We ran r2SCAN meta-GGA on NbGe₂ [Pnma] and found that its average volume per atom is 17.0 Å³/atom.
When Mg6Ti9N16 [P2] is calculated with HSE06 hybrid DFT, the average volume per atom is 9.8 Å³/atom.
When β-SnSe [Cmcm] is calculated with r2SCAN+rVV10, the average volume per atom is 26.6 Å³/atom. In experiments on SnSe (Fm-3m), the volume is 27.27 Å³/atom (diffraction).
We ran r2SCAN+rVV10 on TlInSe₂ [P6₃/mmc] and found that its average volume per atom is 26.6 Å³/atom. Measurements on TlInSe2 (I4/mcm) find a volume of 27.77 Å³/atom (diffraction).
We ran r2SCAN meta-GGA on PaPdGa₄Sn [P4/mmm] and found that its average volume per atom is 19.5 Å³/atom.
We ran r2SCAN meta-GGA on CuAg₅In₂ [P4/mmm] and found that its average volume per atom is 17.6 Å³/atom.
We ran r2SCAN meta-GGA on LiSrLa₃ZnSb₂O₁₂ [Pc] and found that its average volume per atom is 12.8 Å³/atom.
When KScTe₂ [I4/mcm] is calculated with r2SCAN meta-GGA, the average volume per atom is 35.8 Å³/atom.